First-principles data

We ran r2SCAN on NaGa3Ge (space group P4/mmm) and found that its E<sub>f</sub> is -0.13 eV/atom.
When the (5 1 1) face of PtIn<sub>32</sub>Sb<sub>31</sub> (space group No. 8) is calculated with r2SCAN (remark: on the PtIn16Sb15 side of (511), next to Pt), the dissociative adsorption barrier of gas-phase CH<sub>4</sub> (r2SCAN) is 0.51 eV, the dissociation barrier of adsorbed CH<sub>4</sub> (r2SCAN) is 0.68 eV, the energy of the CH<sub>4</sub> dissociation transition state with the r2SCAN functional is 0.51 eV and the r²SCAN co-adsorption energy of adjacent CH<sub>4</sub> fragments is 0.00 eV.
When V<sub>O</sub> in Sr<sub>4</sub>As<sub>2</sub>O (space group No. 129) is calculated with the study of a defect in DD-RSH-CAM (with r²SCAN's lattice and size correction), the DD-RSH-CAM donor transition level below the conduction band minimum is 0.23 eV and the DD-RSH-CAM energy separation between the deepest oxygen vacancy level and the closer band edge is 0.88 eV.
We ran r²SCAN+rVV10 on Pb<sub>4</sub>HfTi<sub>3</sub>O<sub>16</sub> (space group No. 13) and found that its compression modulus is 158 GPa.
We ran r2SCAN on Ba<sub>2</sub>Ni<sub>2</sub>GeP (space group No. 12) and found that its mass density is 5.77 g/cm^3, its E<sub>coh</sub> is 4.21 eV/atom and its DOS at E<sub>F</sub> is 0.605 per eV per atom.
We ran r2SCAN on the (10-13) face of CaCrTeO<sub>6</sub> (space group No. 163) (remark: may be polar) and found that its specific surface energy is 0.92 J/m^2.
When BaTa<sub>18</sub>Mo<sub>16</sub>As<sub>4</sub> (space group No. 123) is calculated with r²SCAN+rVV10, the E<sub>f</sub> is -0.30 eV/atom.
When NiTeO<sub>3</sub> (space group No. 148) is calculated with r²SCAN+U, the volume is 15.2 A^3/atom.
We ran r2SCAN on MnAl<sub>35</sub>ON<sub>35</sub> (space group No. 156) (remark: the magnetic order is undecided) and found that its max. atomic moment is 3.80 Bohr magnetons, its saturation magnetization is 0.08 T and its E(lowest non-FM order) − E(FM) is -1 meV per magnetic atom.
We ran RPA, on RPBE's structures on the (0 0 1) face of PdBi<sub>3</sub> (space group No. 139) (sites: 1) (remark: relaxed again to a volume 11% larger than its try's) and found that its RPA adsorption energy of O is 1.39 eV, its OH adsorption energy (RPA) is 0.61 eV and its E<sub>ads</sub>(O) − E<sub>ads</sub>(OH) (RPA) is 0.78 eV.
When Ca2Pt (space group Fd-3m) is calculated with r²SCAN+rVV10, the volume is 31.6 A^3/atom.
We ran r2SCAN on LuAg<sub>4</sub>Sc<sub>3</sub>S<sub>8</sub> (space group No. 160) and found that its total magnetic moment per atom is 0.00 Bohr magnetons per atom.
We ran r²SCAN+rVV10 on zinc metaborate (space group I-4, no. 82) and found that its calculated E<sub>gap</sub> is 5.61 eV.
When the (10-110) surface of Ti5CN4 (space group R-3m) is calculated with RPBE, the N adsorption energy (RPBE) is 0.16 eV.
When Ba<sub>3</sub>Sc<sub>2</sub>O<sub>5</sub>I<sub>2</sub> (space group No. 139) is calculated with an estimate of Ce³⁺'s light (r²SCAN+U ΔSCF and a learned potential's force constants, scaled to measurement), the predicted energy of the 5d–4f luminescence of Ce³⁺ is 2.90 eV.
In experiments on FeO (cubic, Fm-3m), the shear modulus is 46.8 GPa (single crystal, isotropic average, zero-pressure intercept of linear fit below 4.7 GPa, GHz ultrasonic interferometry). We ran r2SCAN on FeO (space group No. 12) and found that its rigidity modulus is 41 GPa and its elastic modulus (E) is 114 GPa.
When Ta<sub>2</sub>Co<sub>5</sub>Ni (space group No. 38) is calculated with r2SCAN, the volume is 11.8 A^3/atom.
We ran r2SCAN on ScHf<sub>2</sub>PtGeSi (space group No. 63) and found that its total magnetic moment per atom is 0.00 Bohr magnetons per atom.
We ran r2SCAN on the (1 0 -1) face of PdRhO<sub>4</sub> (space group No. 10) and found that its specific surface energy is 1.08 J/m^2.
We ran r2SCAN on SrNbO3 (space group I4/mcm) and found that its mean specific surface energy of the Wulff polyhedron is 1.34 J/m^2, its fractional area of the dominant set of symmetry-equivalent faces on the Wulff polyhedron is 40 %, its flatness of the equilibrium crystal habit is 1, its Wulff shape elongation is 1.01, its equilibrium crystal shape (ECS) sphericity Ψ is 0.96 and its 5 nm particle formation energy is -2.957 eV/atom.
We ran r2SCAN on Ni<sub>12</sub>Zn<sub>4</sub>B (space group No. 229) and found that its volume is 10.8 A^3/atom.
We ran r2SCAN on the (0001) face of Ti<sub>2</sub>HgBC (space group No. 166) and found that its work function φ is 4.52 eV.
When the (332) surface of Nb2B (space group I4/mcm) is calculated with r2SCAN, the specific surface energy is 3.01 J/m^2.
We ran HSE06 with spin-orbit coupling on K5In4Br9 (space group I4/mmm) and found that its calculated E<sub>gap</sub> is 2.05 eV.